Relaxed structures from a DFT study of Cu on Nb's site in Nb2O5 (C2/c)

They can include metastable forms and reference structures, such as a clean host or a free molecule. Learned potentials proposed many of the starting structures, and made any amorphous part.

A periodic cell (CuNb19O50, charge +3, atomic moments summing to 2.7 μB), relaxed in r2SCAN with forces of up to 0.44 eV/Å left:
70
Lattice="6.3972 -7.3394 0.0298 -7.8231 -2.4465 5.3619 -4.9713 -7.3394 -5.4214" pbc="T T T"
O 1.228 -13.889 -4.451
Nb -0.944 -13.511 -4.008
Nb -3.588 -10.923 -4.046
Cu -3.279 -6.227 -3.686
O -1.723 -10.139 -3.366
O -1.725 -15.077 -3.344
O 2.249 -12.029 -2.908
O -4.253 -9.436 -2.935
O -0.689 -12.522 -2.522
O -7.102 -10.101 -2.501
O -0.672 -7.637 -2.435
O -3.215 -11.842 -2.095
O 3.2 -9.433 -2.01
O -3.201 -6.989 -1.89
Nb -4.123 -13.314 -1.407
Nb 2.217 -11.052 -1.4
O -6.057 -7.796 -1.437
Nb 2.193 -6.09 -1.38
O -6.009 -12.836 -1.278
Nb -1.345 -10.908 -1.324
O 0.426 -10.26 -1.338
Nb -7.822 -8.581 -1.347
Nb -4.261 -8.515 -1.316
Nb -1.339 -6.063 -1.284
O 0.429 -5.319 -1.295
O -2.616 -14.44 -0.654
O -8.809 -11.912 -0.691
O -2.44 -9.433 -0.694
O 3.994 -6.941 -0.673
O -2.397 -4.501 -0.677
O -4.968 -10.103 -0.227
O -4.958 -5.191 -0.231
O 1.439 -2.645 -0.181
O 1.482 -7.564 -0.128
O -6.434 -15.281 0.016
O -1.479 -12.023 0.121
O -7.545 -14.477 0.159
O -7.828 -9.528 0.206
O -1.353 -2.045 0.214
O -1.393 -7.049 0.25
O -10.306 -10.042 0.648
O -4.007 -12.708 0.656
O -3.954 -7.713 0.681
O 2.545 -5.174 0.716
O -3.921 -2.792 0.676
O -6.776 -6.924 1.248
O -6.741 -11.808 1.348
Nb -4.969 -11.09 1.32
O -0.375 -9.381 1.289
Nb 1.369 -8.641 1.344
Nb -8.574 -6.187 1.329
Nb -5.042 -6.173 1.291
Nb -2.087 -3.532 1.252
Nb -8.502 -11.052 1.39
Nb -2.153 -8.59 1.35
O -0.34 -4.406 1.355
O -3.098 -5.221 1.95
O -3.173 -10.165 1.981
O -9.465 -7.745 2.052
O -5.69 -9.522 2.463
O -5.644 -4.638 2.478
O 0.714 -7.132 2.599
O -8.506 -5.176 2.849
O -2.134 -7.642 2.905
O -4.604 -6.966 3.363
O -4.637 -2.109 3.36
Nb -2.853 -5.876 3.724
O -1.06 -10.224 3.943
Nb -2.856 -10.943 3.958
Nb -5.699 -3.614 3.993

A periodic cell (CuNb19O50, charge -1, atomic moments summing to 1 μB), relaxed in r2SCAN with forces of up to 0.57 eV/Å left:
70
Lattice="6.3972 -7.3394 0.0298 -7.8231 -2.4465 5.3619 -4.9713 -7.3394 -5.4214" pbc="T T T"
O 1.376 -13.846 -4.59
Nb -0.59 -13.436 -4.104
Nb -3.505 -11.007 -4.129
Cu -3.315 -6.048 -3.904
O -5.659 -7.526 -3.787
O -1.705 -10.123 -3.419
O -1.803 -14.959 -3.34
O 2.224 -11.922 -2.949
O -4.183 -9.535 -2.887
O -7.047 -9.994 -2.582
O -0.62 -12.475 -2.549
O -0.688 -7.604 -2.505
O -3.165 -11.833 -2.119
O 3.184 -9.408 -2.037
O -3.193 -6.987 -1.89
Nb -4.124 -13.256 -1.409
Nb 2.223 -11.019 -1.402
Nb -1.32 -10.893 -1.395
Nb -7.777 -8.477 -1.433
Nb -4.217 -8.495 -1.373
O -5.975 -12.735 -1.306
O 0.439 -10.218 -1.342
O -6.025 -7.765 -1.25
Nb -1.394 -6.098 -1.336
Nb 2.171 -6.044 -1.344
O 0.393 -5.325 -1.327
O -8.822 -11.823 -0.787
O -2.595 -14.378 -0.659
O -2.395 -9.405 -0.708
O 3.977 -6.958 -0.678
O -2.415 -4.521 -0.707
O -4.918 -10.075 -0.217
O 1.449 -7.571 -0.173
O -4.937 -5.162 -0.229
O 1.437 -2.694 -0.237
O -1.459 -11.976 0.076
O -7.784 -9.462 0.107
O -1.39 -2.21 0.084
O -7.836 -14.275 0.15
O -1.372 -7.032 0.225
O -10.308 -10.093 0.563
O -4.01 -12.671 0.653
O -3.915 -7.686 0.704
O 2.498 -5.236 0.7
O -3.903 -2.762 0.667
O -6.797 -11.698 1.257
Nb -5.029 -11.063 1.317
Nb -8.647 -10.929 1.254
O -0.321 -9.295 1.338
O -6.731 -6.854 1.302
Nb -8.539 -6.175 1.301
Nb -4.956 -6.127 1.325
Nb -2.11 -3.678 1.313
Nb -2.115 -8.6 1.362
Nb 1.488 -8.559 1.361
O -0.321 -4.408 1.357
O -3.152 -10.143 1.964
O -9.456 -7.695 2.001
O -3.107 -5.221 1.974
O -5.669 -9.5 2.49
O -5.631 -4.598 2.484
O 0.653 -7.092 2.632
O -8.509 -5.136 2.795
O -2.118 -7.607 2.898
O -4.626 -2.068 3.345
O -4.629 -6.954 3.358
O -1.069 -10.218 3.933
Nb -2.849 -10.95 3.979
Nb -2.828 -6.016 4.01
Nb -5.676 -3.547 4.017

A periodic cell (CuNb19O50, atomic moments summing to 1.9 μB), relaxed in r2SCAN with forces of up to 0.50 eV/Å left:
70
Lattice="6.3972 -7.3394 0.0298 -7.8231 -2.4465 5.3619 -4.9713 -7.3394 -5.4214" pbc="T T T"
O 1.352 -13.811 -4.423
Nb -0.757 -13.408 -4.115
Nb -3.544 -10.971 -4.106
Cu -3.22 -6.079 -3.912
O -5.59 -7.53 -3.827
O -1.818 -14.956 -3.375
O -1.697 -10.131 -3.412
O 2.26 -11.961 -2.974
O -4.173 -9.523 -2.869
O -0.635 -12.502 -2.559
O -7.06 -9.993 -2.585
O -0.681 -7.611 -2.496
O -3.16 -11.833 -2.118
O 3.189 -9.424 -2.048
O -3.183 -6.987 -1.892
Nb -4.119 -13.265 -1.42
Nb 2.233 -11.044 -1.431
Nb -1.328 -10.873 -1.384
O 0.446 -10.242 -1.366
Nb -7.79 -8.499 -1.421
O -6.016 -7.753 -1.367
Nb 2.169 -6.057 -1.377
O -5.975 -12.759 -1.285
Nb -4.209 -8.485 -1.339
Nb -1.38 -6.099 -1.322
O 0.399 -5.323 -1.333
O -8.826 -11.814 -0.781
O -2.596 -14.387 -0.663
O -2.384 -9.397 -0.695
O 3.978 -6.956 -0.69
O -2.402 -4.51 -0.712
O -4.916 -10.073 -0.221
O 1.442 -7.579 -0.191
O -4.925 -5.168 -0.238
O 1.437 -2.681 -0.225
O -7.882 -14.29 0.148
O -1.447 -11.981 0.067
O -7.755 -9.454 0.12
O -1.397 -2.157 0.117
O -1.374 -7.028 0.241
O -3.989 -12.669 0.645
O -10.286 -10.084 0.577
O -3.922 -7.687 0.703
O 2.463 -5.236 0.706
O -3.914 -2.769 0.656
O -6.789 -11.711 1.258
Nb -5.017 -11.074 1.304
Nb -8.627 -10.949 1.271
O -0.337 -9.315 1.341
Nb 1.459 -8.577 1.337
O -6.724 -6.854 1.272
Nb -8.524 -6.16 1.296
Nb -4.957 -6.114 1.325
Nb -2.137 -3.669 1.307
Nb -2.122 -8.591 1.376
O -0.337 -4.393 1.357
O -3.15 -10.144 1.967
O -9.425 -7.693 2.005
O -3.115 -5.219 1.984
O -5.673 -9.507 2.464
O -5.649 -4.587 2.484
O 0.656 -7.102 2.621
O -8.48 -5.128 2.803
O -2.124 -7.608 2.914
O -4.621 -2.063 3.341
O -4.638 -6.953 3.355
Nb -2.848 -10.955 3.962
O -1.073 -10.188 4.019
Nb -2.834 -6.013 4.014
Nb -5.671 -3.547 4.014

A periodic cell (CuNb19O50), relaxed in r2SCAN with forces of up to 0.82 eV/Å left:
70
Lattice="6.3972 -7.3394 0.0298 -7.8231 -2.4465 5.3619 -4.9713 -7.3394 -5.4214" pbc="T T T"
O 1.453 -13.836 -4.576
Nb -0.626 -13.414 -4.099
Nb -3.513 -10.994 -4.115
O -5.6 -7.529 -3.897
Cu -3.294 -6.022 -3.895
O -1.777 -14.962 -3.375
O -1.696 -10.115 -3.405
O 2.248 -11.982 -2.964
O -4.182 -9.529 -2.877
O -7.062 -10.003 -2.586
O -0.61 -12.491 -2.542
O -0.683 -7.604 -2.493
O -3.154 -11.829 -2.118
O 3.174 -9.435 -2.04
O -3.183 -6.996 -1.876
Nb -4.126 -13.258 -1.422
Nb 2.224 -11.033 -1.399
Nb -1.333 -10.879 -1.384
O 0.446 -10.243 -1.351
Nb -7.784 -8.486 -1.431
Nb -4.217 -8.493 -1.355
Nb 2.173 -6.048 -1.35
O -5.981 -12.745 -1.305
O -6.021 -7.758 -1.325
Nb -1.387 -6.107 -1.309
O 0.392 -5.323 -1.336
O -8.839 -11.801 -0.766
O -2.602 -14.383 -0.667
O -2.388 -9.405 -0.689
O 3.985 -6.956 -0.685
O -2.417 -4.531 -0.708
O -4.924 -10.076 -0.218
O 1.445 -7.574 -0.182
O -4.937 -5.172 -0.227
O 1.447 -2.657 -0.209
O -7.851 -14.28 0.149
O -1.468 -11.982 0.081
O -7.767 -9.453 0.112
O -1.403 -2.21 0.088
O -1.372 -7.032 0.254
O -4.015 -12.678 0.647
O -10.317 -10.015 0.598
O -3.914 -2.781 0.634
O -3.923 -7.693 0.714
O 2.5 -5.235 0.713
O -6.802 -11.695 1.268
Nb -5.022 -11.066 1.311
Nb -8.634 -10.925 1.27
O -0.321 -9.298 1.344
Nb 1.483 -8.568 1.345
O -6.739 -6.859 1.287
Nb -8.536 -6.168 1.288
Nb -4.957 -6.134 1.33
Nb -2.114 -3.681 1.311
Nb -2.117 -8.6 1.383
O -0.321 -4.406 1.355
O -3.156 -10.154 1.967
O -9.485 -7.714 1.993
O -3.123 -5.221 1.984
O -5.663 -9.502 2.488
O -5.654 -4.588 2.487
O 0.673 -7.085 2.61
O -8.511 -5.148 2.792
O -2.129 -7.605 2.915
O -4.621 -2.062 3.334
O -4.639 -6.943 3.365
Nb -2.858 -10.956 3.974
O -1.083 -10.208 3.96
Nb -2.84 -5.999 4.013
Nb -5.683 -3.541 4.005

A periodic cell (CuNb47O120, atomic moments summing to 1.8 μB), relaxed in r2SCAN with forces of up to 0.20 eV/Å left:
168
Lattice="-12.7944 0 -0.0595 -3.5454 7.3394 -10.813 -3.5454 -7.3394 -10.813" pbc="T T T"
O -17.332 -0.363 -21.04
O -7.602 0.323 -20.316
O -10.273 -0.366 -19.619
O -12.771 0.299 -19.151
O -15.603 -0.298 -18.727
O -11.767 -2.073 -18.264
O -18.092 0.338 -18.153
Nb -9.941 -1.169 -17.585
Nb -6.354 -1.139 -17.576
O -8.163 -0.444 -17.594
Nb -16.308 1.236 -17.559
Nb -12.751 1.304 -17.622
O -14.53 2.009 -17.564
O -17.344 2.803 -16.954
O -17.359 -2.092 -16.931
O -10.973 0.379 -16.941
O -13.507 -0.264 -16.498
O -7.086 -2.715 -16.4
O -7.075 2.138 -16.448
O -9.946 -2.151 -16.051
O -9.932 2.753 -16.051
O -16.293 0.279 -15.998
O -12.464 -2.771 -15.56
O -12.459 2.107 -15.56
O -6.062 -0.371 -15.491
Nb -13.49 -1.211 -14.959
O -8.882 -4.411 -14.877
Nb -10.666 -3.695 -14.882
Nb -7.084 -3.699 -14.879
O -15.259 -1.993 -14.865
Nb -17.053 -1.268 -14.891
O -8.873 0.471 -14.893
Nb -10.657 1.217 -14.903
Nb -7.085 1.19 -14.891
O -15.274 2.92 -14.906
Nb -17.069 3.632 -14.922
Nb -13.495 3.654 -14.894
O -5.272 -2.827 -14.174
O -11.68 -0.342 -14.246
O -5.277 2.076 -14.207
O -11.665 4.537 -14.242
O -14.195 0.31 -13.763
O -7.794 -2.148 -13.712
O -7.801 2.728 -13.723
O -14.165 5.165 -13.71
O -14.236 -4.641 -13.639
O -17.068 -5.201 -13.354
O -10.657 -2.683 -13.359
O -10.645 2.172 -13.353
O -17.087 4.605 -13.383
O -17.051 -0.3 -13.342
O -13.178 -2.017 -12.92
O -13.164 2.809 -12.859
O -6.801 -4.54 -12.812
O -6.765 0.383 -12.828
O -6.806 5.263 -12.85
Nb -11.386 -6.104 -12.177
Nb -7.853 -6.098 -12.235
O -9.631 -5.323 -12.215
Nb -14.081 -3.483 -12.226
Nb -7.751 -1.165 -12.182
Nb -11.298 -1.109 -12.213
O -9.54 -0.4 -12.162
Nb -14.185 1.274 -12.21
Nb -4.964 1.283 -12.159
O -15.973 1.998 -12.21
Nb -11.371 3.72 -12.178
Nb -7.808 3.709 -12.184
O -9.582 4.447 -12.194
Nb -14.209 6.176 -12.164
Nb -5.025 6.162 -12.179
Nb -4.989 -3.653 -12.145
O -15.95 -3.059 -12.078
O -12.382 0.379 -11.556
O -12.571 -4.621 -11.468
O -5.982 -2.071 -11.506
O -5.999 2.819 -11.51
O -12.384 5.241 -11.548
O -14.891 -0.305 -11.062
O -8.527 -2.685 -11.02
O -8.527 2.177 -11.012
O -14.924 4.619 -11.033
O -8.533 7.073 -11.027
O -11.409 -2.179 -10.736
O -11.298 -7.044 -10.638
O -5.047 -4.606 -10.59
O -4.965 0.303 -10.616
O -11.358 2.728 -10.646
O -4.991 5.189 -10.636
O -16.042 -6.332 -10.362
O -13.935 -2.877 -10.166
O -13.89 2.091 -10.162
O -7.596 -5.235 -10.13
O -7.484 -0.342 -10.121
O -7.511 4.54 -10.14
Nb -5.954 -6.074 -9.468
O -10.296 -4.398 -9.509
Nb -12.093 -3.693 -9.471
O -3.904 -1.972 -9.451
Nb -14.917 -1.257 -9.501
Nb -5.686 -1.229 -9.452
O -10.306 0.458 -9.494
Nb -12.097 1.204 -9.486
Nb -8.528 1.194 -9.477
O -3.918 2.917 -9.453
Nb -14.928 3.642 -9.495
Nb -5.706 3.644 -9.467
O -10.334 5.352 -9.53
Nb -12.172 6.113 -9.483
Nb -8.589 6.056 -9.495
Cu -14.489 -6.066 -9.403
Nb -8.564 -3.6 -9.449
O -13.111 -0.359 -8.859
O -6.711 -2.782 -8.81
O -6.72 2.102 -8.804
O -13.107 4.52 -8.824
O -12.923 -5.245 -8.743
O -15.509 -4.641 -8.446
O -9.258 -2.105 -8.316
O -2.839 0.291 -8.309
O -9.248 2.73 -8.31
O -2.813 5.182 -8.292
O -12.044 -2.673 -7.965
O -5.72 -5.18 -7.908
O -5.685 -0.262 -7.909
O -12.08 2.161 -7.94
O -5.691 4.628 -7.933
O -14.584 -2.098 -7.491
O -14.607 2.808 -7.461
O -8.203 -4.483 -7.448
O -8.214 0.388 -7.421
Nb -2.779 -3.723 -6.857
Nb -6.377 -3.576 -6.761
O -4.58 -2.947 -6.808
Nb -12.818 -1.175 -6.795
O -11.028 -0.418 -6.779
Nb -6.41 1.291 -6.755
Nb -2.841 1.27 -6.762
O -4.622 2.01 -6.758
Nb -12.807 3.719 -6.786
Nb -9.237 3.73 -6.782
O -11.021 4.45 -6.778
Nb -9.253 -1.13 -6.748
O -13.836 0.368 -6.153
O -7.423 -2.049 -6.113
O -7.434 2.831 -6.107
O -9.947 -2.693 -5.618
O -3.56 -0.29 -5.632
O -9.959 2.21 -5.584
O -12.797 -2.155 -5.262
O -6.408 0.307 -5.221
O -12.804 2.727 -5.249
O -2.523 -2.818 -4.726
O -8.931 -0.331 -4.733
O -2.533 2.083 -4.716
O -5.345 -1.991 -4.095
Nb -7.12 -1.258 -4.071
Nb -3.541 -1.295 -4.109
O -11.74 0.466 -4.103
Nb -13.527 1.185 -4.1
Nb -9.962 1.207 -4.06
O -1.771 -0.363 -3.419
O -8.162 2.128 -3.404
O -4.307 0.276 -2.952
O -7.127 -0.272 -2.524
O -9.64 0.367 -2.048
O -12.462 -0.501 -1.479
O -2.496 0.376 -0.73

A periodic cell (CuNb47O120, atomic moments summing to 1.9 μB), relaxed in r2SCAN with forces of up to 0.20 eV/Å left:
168
Lattice="-12.7944 0 -0.0595 -3.5454 7.3394 -10.813 -3.5454 -7.3394 -10.813" pbc="T T T"
O -17.388 -0.322 -21.019
O -7.72 -0.236 -20.021
O -10.352 -0.339 -19.605
O -12.831 0.31 -19.151
O -15.627 -0.296 -18.73
O -11.781 -2.085 -18.268
O -18.123 0.323 -18.146
Nb -9.964 -1.148 -17.615
Nb -16.326 1.23 -17.579
Nb -12.773 1.302 -17.629
O -14.555 2.019 -17.585
Nb -6.359 -1.174 -17.542
O -8.171 -0.457 -17.538
O -17.352 2.803 -16.967
O -17.356 -2.1 -16.919
O -10.991 0.384 -16.937
O -13.518 -0.255 -16.497
O -7.096 -2.731 -16.38
O -7.076 2.138 -16.448
O -9.972 -2.161 -16.086
O -9.925 2.734 -16.075
O -16.306 0.285 -16.012
O -12.477 -2.778 -15.569
O -12.467 2.12 -15.557
O -6.067 -0.377 -15.484
Nb -13.49 -1.214 -14.963
O -8.89 -4.426 -14.885
Nb -10.667 -3.686 -14.903
Nb -7.093 -3.729 -14.867
O -15.258 -1.99 -14.87
Nb -17.05 -1.263 -14.896
O -8.883 0.474 -14.882
Nb -10.668 1.218 -14.904
Nb -7.095 1.188 -14.89
O -15.274 2.912 -14.912
Nb -17.065 3.618 -14.941
Nb -13.499 3.663 -14.887
O -5.272 -2.825 -14.19
O -11.682 -0.342 -14.249
O -5.28 2.078 -14.213
O -11.678 4.547 -14.235
O -14.198 0.309 -13.768
O -7.798 -2.164 -13.712
O -7.805 2.726 -13.726
O -14.194 5.175 -13.694
O -14.229 -4.649 -13.647
O -17.056 -5.196 -13.364
O -10.656 -2.683 -13.372
O -10.657 2.185 -13.36
O -17.051 4.611 -13.405
O -17.048 -0.3 -13.344
O -13.173 -2.015 -12.931
O -13.173 2.814 -12.856
O -6.801 5.252 -12.861
O -6.787 -4.542 -12.822
O -6.768 0.376 -12.835
Nb -11.37 -6.097 -12.195
Nb -7.826 -6.1 -12.207
O -9.601 -5.329 -12.205
Nb -4.98 -3.622 -12.181
Nb -14.074 -3.485 -12.242
Nb -7.754 -1.176 -12.185
Nb -11.301 -1.121 -12.212
O -9.543 -0.413 -12.16
Nb -14.189 1.269 -12.215
Nb -4.969 1.276 -12.161
O -15.976 1.993 -12.213
Nb -11.382 3.728 -12.177
Nb -7.815 3.711 -12.186
O -9.592 4.445 -12.196
Nb -4.996 6.142 -12.216
Nb -14.22 6.196 -12.153
O -15.937 -3.042 -12.101
O -12.383 0.373 -11.56
O -12.548 -4.61 -11.493
O -5.971 -2.048 -11.525
O -6.009 2.81 -11.52
O -12.402 5.254 -11.538
O -14.893 -0.31 -11.069
O -8.497 -2.719 -11.027
O -8.53 2.167 -11.023
O -14.934 4.633 -11.016
O -8.529 7.063 -11.043
O -11.322 -7.036 -10.655
O -11.414 -2.192 -10.737
O -11.365 2.726 -10.652
O -4.992 5.153 -10.679
O -5.063 -4.548 -10.623
O -4.965 0.302 -10.617
O -13.935 -2.887 -10.181
O -13.891 2.077 -10.167
O -7.518 4.535 -10.15
O -7.511 -5.282 -10.114
O -7.485 -0.355 -10.129
O -3.647 -6.503 -9.807
Nb -5.76 -6.123 -9.513
O -10.287 -4.415 -9.518
Nb -12.088 -3.722 -9.486
Nb -8.517 -3.684 -9.482
O -3.902 -1.979 -9.464
Nb -14.913 -1.27 -9.515
Nb -5.686 -1.242 -9.463
O -10.307 0.446 -9.503
Nb -12.092 1.19 -9.492
Nb -8.527 1.184 -9.487
O -3.923 2.909 -9.463
Nb -14.928 3.622 -9.498
Nb -5.712 3.637 -9.479
O -10.346 5.392 -9.52
Nb -12.183 6.12 -9.493
Nb -8.567 6.078 -9.493
Cu -14.608 -6.096 -9.354
O -13.11 -0.372 -8.868
O -12.986 -5.265 -8.796
O -6.696 -2.803 -8.824
O -6.724 2.094 -8.811
O -13.104 4.518 -8.83
O -15.518 -4.63 -8.455
O -9.228 -2.158 -8.326
O -2.839 0.274 -8.313
O -9.254 2.716 -8.323
O -2.793 5.106 -8.226
O -5.665 -5.207 -7.959
O -12.059 -2.7 -7.98
O -5.688 4.653 -7.966
O -5.684 -0.273 -7.921
O -12.074 2.153 -7.95
O -8.176 -4.511 -7.465
O -14.588 -2.101 -7.497
O -14.592 2.779 -7.462
O -8.209 0.368 -7.438
Nb -2.786 -3.71 -6.853
Nb -6.383 -3.598 -6.784
O -4.585 -2.954 -6.82
Nb -12.808 -1.183 -6.808
Nb -9.24 -1.166 -6.786
O -11.018 -0.443 -6.804
Nb -6.408 1.279 -6.768
Nb -2.839 1.253 -6.767
O -4.62 1.998 -6.768
Nb -12.807 3.711 -6.796
Nb -9.241 3.716 -6.794
O -11.025 4.44 -6.783
O -13.83 0.352 -6.157
O -7.412 -2.072 -6.122
O -7.439 2.817 -6.12
O -9.946 -2.697 -5.618
O -3.562 -0.294 -5.627
O -9.962 2.196 -5.593
O -12.789 -2.17 -5.278
O -12.796 2.715 -5.26
O -6.402 0.294 -5.233
O -2.522 -2.819 -4.736
O -8.922 -0.342 -4.747
O -2.528 2.07 -4.718
O -5.343 -1.995 -4.096
Nb -7.12 -1.259 -4.081
Nb -3.543 -1.297 -4.103
O -11.732 0.453 -4.1
Nb -13.515 1.183 -4.106
Nb -9.95 1.192 -4.071
O -1.755 -0.373 -3.421
O -8.156 2.125 -3.416
O -4.273 0.272 -2.93
O -7.113 -0.268 -2.538
O -9.628 0.364 -2.053
O -12.468 -0.437 -1.403
O -2.446 0.36 -0.714

A periodic cell (CuNb47O120, charge -4), relaxed in r2SCAN:
168
Lattice="-12.7944 0 -0.0595 -3.5454 7.3394 -10.813 -3.5454 -7.3394 -10.813" pbc="T T T"
O -7.521 0.333 -20.248
O -10.287 -0.384 -19.602
O -12.819 0.263 -19.098
O -15.635 -0.307 -18.74
O -11.775 -2.102 -18.259
O -18.166 0.334 -18.2
Nb -6.387 -1.16 -17.595
Nb -9.971 -1.146 -17.619
O -8.19 -0.457 -17.556
Nb -16.383 1.249 -17.646
Nb -12.809 1.256 -17.556
O -14.585 1.975 -17.552
O -17.385 -2.105 -16.962
O -10.979 0.369 -16.923
O -17.383 2.809 -16.95
O -7.107 -2.741 -16.421
O -13.479 -0.287 -16.38
O -7.108 2.14 -16.41
O -9.978 -2.183 -16.091
O -16.372 0.271 -16.069
O -9.949 2.72 -16.027
O -12.481 -2.847 -15.577
O -6.106 -0.388 -15.513
O -12.481 2.103 -15.527
O -8.869 -4.456 -14.912
Nb -10.647 -3.713 -14.913
Nb -7.087 -3.708 -14.887
O -15.298 -2.012 -14.931
Nb -17.066 -1.255 -14.933
Nb -13.496 -1.333 -14.854
O -8.899 0.454 -14.88
Nb -10.699 1.19 -14.876
Nb -7.119 1.161 -14.872
O -15.301 2.897 -14.884
Nb -17.093 3.619 -14.914
Nb -13.533 3.67 -14.851
O -11.693 -0.359 -14.264
O -5.296 -2.815 -14.216
O -5.302 2.064 -14.205
O -11.665 4.501 -14.229
O -14.158 -4.604 -13.817
O -7.829 -2.189 -13.722
O -14.239 0.261 -13.727
O -7.813 2.724 -13.709
O -14.168 5.154 -13.684
O -17.055 -5.169 -13.406
O -10.63 -2.753 -13.371
O -17.072 -0.294 -13.379
O -17.075 4.596 -13.369
O -10.654 2.144 -13.322
O -13.153 -2.073 -12.899
O -6.786 -4.543 -12.842
O -6.811 0.346 -12.825
O -13.179 2.779 -12.839
O -6.797 5.257 -12.819
Nb -11.369 -6.075 -12.21
Nb -7.81 -6.066 -12.167
O -9.589 -5.338 -12.223
Nb -4.983 -3.612 -12.166
O -16.021 -2.866 -12.227
Nb -11.484 -1.26 -12.195
Nb -7.885 -1.196 -12.182
O -9.633 -0.489 -12.233
Nb -14.216 1.246 -12.199
Nb -5.007 1.239 -12.165
O -16.013 1.963 -12.204
Nb -11.376 3.694 -12.175
Nb -7.809 3.711 -12.17
O -9.588 4.428 -12.181
Nb -4.984 6.153 -12.159
Nb -14.335 -3.872 -12.074
Nb -14.203 6.227 -12.123
O -12.375 5.22 -11.575
O -12.362 -4.535 -11.535
O -6.017 -2.09 -11.508
O -12.416 0.357 -11.527
O -6.016 2.793 -11.515
O -14.962 -5.279 -11.193
O -14.942 4.581 -11.065
O -8.539 -2.723 -11.005
O -14.925 -0.294 -11.027
O -8.536 2.149 -11.025
O -8.531 7.064 -11.021
O -11.339 -7.051 -10.673
O -4.983 -4.619 -10.641
O -11.359 -2.16 -10.637
O -4.991 0.267 -10.626
O -11.37 2.714 -10.631
O -4.98 5.144 -10.638
O -7.555 -5.255 -10.173
O -13.913 -2.848 -10.18
O -13.904 2.071 -10.152
O -13.836 6.885 -10.236
O -7.516 -0.373 -10.145
O -7.511 4.522 -10.136
Nb -5.572 -6.217 -9.491
O -10.311 -4.457 -9.487
Nb -12.126 -3.779 -9.485
Nb -8.528 -3.762 -9.482
O -3.926 -2 -9.472
Nb -14.923 -1.308 -9.504
Nb -5.719 -1.298 -9.483
O -10.313 0.44 -9.488
Nb -12.106 1.165 -9.501
Nb -8.534 1.167 -9.485
O -3.929 2.888 -9.466
Nb -14.939 3.629 -9.518
Nb -5.714 3.627 -9.466
O -10.322 5.375 -9.526
Nb -12.177 6.115 -9.513
Nb -8.56 6.086 -9.475
Cu -14.903 -6.2 -9.425
O -13.124 -0.377 -8.852
O -13.025 -5.264 -8.777
O -6.731 -2.82 -8.819
O -6.726 2.07 -8.828
O -13.113 4.5 -8.842
O -2.885 -4.57 -8.359
O -9.246 2.726 -8.351
O -9.252 -2.172 -8.313
O -2.854 0.261 -8.303
O -2.833 5.147 -8.305
O -12.099 -2.725 -7.965
O -5.704 -0.293 -7.955
O -12.094 2.141 -7.958
O -5.694 -5.18 -7.908
O -5.686 4.599 -7.932
O -14.611 -2.087 -7.49
O -8.217 0.355 -7.452
O -14.615 2.785 -7.468
O -8.252 -4.545 -7.438
Nb -6.369 -3.699 -6.797
Nb -2.832 -3.701 -6.827
O -4.63 -2.909 -6.756
Nb -12.796 -1.222 -6.811
Nb -9.214 -1.212 -6.775
O -11.02 -0.482 -6.788
Nb -6.409 1.245 -6.784
Nb -2.833 1.237 -6.763
O -4.621 1.969 -6.782
Nb -12.819 3.708 -6.817
Nb -9.242 3.697 -6.801
O -11.025 4.42 -6.802
O -13.832 0.342 -6.156
O -7.43 2.789 -6.151
O -7.441 -2.109 -6.127
O -9.947 2.128 -5.686
O -9.976 -2.723 -5.601
O -3.561 -0.288 -5.601
O -12.805 -2.181 -5.255
O -6.39 0.264 -5.253
O -12.803 2.71 -5.285
O -2.534 -2.802 -4.662
O -8.915 -0.36 -4.731
O -2.527 2.072 -4.723
O -5.347 -1.994 -4.068
Nb -7.154 -1.283 -4.09
Nb -3.568 -1.279 -4.062
O -11.736 0.444 -4.112
Nb -13.522 1.166 -4.116
Nb -9.966 1.23 -4.09
O -8.108 2.068 -3.455
O -1.746 -0.369 -3.386
O -4.257 0.266 -2.888
O -7.109 -0.297 -2.552
O -9.623 0.368 -2.063
O -12.459 -0.466 -1.445
O -2.459 0.355 -0.69
